compound  space group  system  lab value  functional  remark  result
Ga2NBr  P-6m2  -  -  r²SCAN+rVV10  -  formation energy -0.27 eV per atom
ZrTaNb2N4  P3m1  -  -  r2SCAN  -  volume 11.2 Å³ per atom
NaCuHfSe3  Pnma  uniaxial strain ∥ [001]: +1.2%  NaCuHfSe3 (Pnma): a = 13.46, b = 3.828, c = 10.247 Å (diffraction, on the paper's own axes)  PBEsol  -  lattice constant a 13.40 Å; lattice constant b 3.787 Å; lattice constant c 10.27 Å; density 6.396 g/cm³; mean distance to the nearest neighbour 2.594 Å; shortest distance from Se to its first shell of neighbours 2.422 Å
SnSi4CGe4  R3m  at 1 GPa  -  PBEsol  -  density of states within about 0.2 eV of the Fermi level 0.133 states/eV per atom
ordered Sc0.5Ga0.5N  P3m1  same cell size and shape as InGaN2  -  PBEsol  without LO-TO splitting  highest zone-center phonon frequency 587 cm⁻¹
ordered Sn0.25Ge0.5Si0.25O2  P-1  biaxial ε_∥ = +1%, (001) plane  -  PBEsol  -  lattice constant a 4.519 Å; lattice constant b 5.355 Å; lattice constant c 5.286 Å; density 5.944 g/cm³; mean distance to the nearest neighbour 1.852 Å; shortest distance from O to its first shell of neighbours 1.794 Å
Sr2PbTiO6  P4mm  -  -  HSE06  -  theoretical band gap 2.19 eV
ordered ZnSn0.5Ge0.5O3  R3  -  -  rigid-ion Morse (force field)  -  shear modulus (Hill average) 72.11 GPa; Young's modulus (Hill average) 188.9 GPa; elastic constant C11 332.8 GPa; elastic constant C12 131.4 GPa; elastic constant C13 80.83 GPa; elastic constant C33 259.6 GPa
Mg3Zn3Al4N8  C2  +1.5% uniaxial strain along [010]  -  r2SCAN  -  lattice constant a 10.69 Å; lattice constant b 6.882 Å; lattice constant c 5.472 Å; density 4.036 g/cm³; mean distance to the nearest neighbour 1.947 Å; shortest distance from Mg to its first shell of neighbours 2.077 Å
chromium ditelluride  -  two-dimensional crystal  -  PBEsol  -  lattice constant a 3.678 Å; lattice constant b 5.907 Å; mean distance to the nearest neighbour 2.658 Å; height between the outermost atoms 3.430 Å
Mn2AlAs3  P-6m2  at 6 GPa  -  r2SCAN  doubtful: the run may have ended in a false, metastable or unconverged electronic or spin state  net magnetic moment 1.11 μB per atom
CrOI  -  two-dimensional crystal  -  PBE+U  not the ground state  electron affinity 4.70 eV
MnNiGa2  Fm-3m  -  -  PBEsol  -  mean Fermi velocity 3.662 10⁵ m/s
cesium hexafluorosilicate  Fm-3m  -  highest zone-centre phonon 723 cm⁻¹ (powder, infrared absorption in Nujol mull)  PBEsol  without LO-TO splitting  highest zone-center phonon frequency 703 cm⁻¹
Mn2ZrPbO6  R3  -  -  LDA  -  net magnetic moment 0.20 μB per atom
hexagonal diamond silicon  P6_3/mmc  biaxial ε_∥ = -1%, (10-10) plane  unstrained Si (4-layer polytype, P63/mmc): highest zone-centre phonon 516 cm⁻¹ (powder, Raman at room temperature)  LDA  without LO-TO splitting  highest zone-center phonon frequency 524 cm⁻¹
BaAg2O2  I4_1/amd  -  -  PBEsol  -  theoretical band gap 1.83 eV
Li5NbO5  C2/m  -  -  HSE06  -  theoretical smallest direct gap 4.768 eV
HfMoO4F2  Pmmm  at 2 GPa  -  PBE  doubtful  lattice constant a 3.882 Å; lattice constant b 4.097 Å; lattice constant c 7.845 Å; mean distance from the Hf site to its 6 nearest neighbours 2.033 Å
SrAl4  I4/mmm  -  -  LDA  without LO-TO splitting  highest zone-center phonon frequency 388 cm⁻¹
Be2TaVC2  P-6m2  -  -  PBEsol  -  formation energy -0.24 eV per atom
Ga2NAs  P3m1  -  -  PET-OMAD-S (machine-learned potential)  -  volume 16.6 Å³ per atom
Cu8O3S  P-42m  -1% uniaxial strain along [110]  -  PBEsol  -  mean transverse strain 0.500 %
Al4HfZrC5  R3m  biaxial ε_∥ = -3%, (0001) plane  -  r2SCAN  -  strain normal to the (0001) plane 1.257 %
zinc chloride  R-3m  at 0.5 GPa  -  PBE+D3(BJ)  -  static dielectric constant 9.2
Sn6SSe3Te2  C2/m  biaxial ε_∥ = +2.4%, (001) plane  -  r2SCAN  -  volume 29.2 Å³ per atom
MnCoSb2As2  Pm  -  -  MACE-MPA-0 (machine-learned potential)  -  volume 18.6 Å³ per atom
AgAlSSe  R3m  (0001) plane strained biaxially by +3%, remaining dimensions unchanged  -  PET-OMAD-S+D3(BJ) (machine-learned potential)  -  energy relative to the unstrained cell 17.26 meV/atom; mean in-plane stress, positive in tension 4.006 GPa
Sr2ZrSnO6  I4/m  -  -  rigid-ion Morse (force field)  -  volume 13.7 Å³ per atom
ScGaAl4N6  P3m1  -  -  SevenNet-0 (machine-learned potential)  -  formation energy -1.30 eV per atom
AgAsBr4  P2/m  at 1 GPa  -  PBEsol+D3(BJ)  -  volume 25.5 Å³ per atom
HfNbN2  P-6  -  -  PBE  -  formation energy -1.36 eV per atom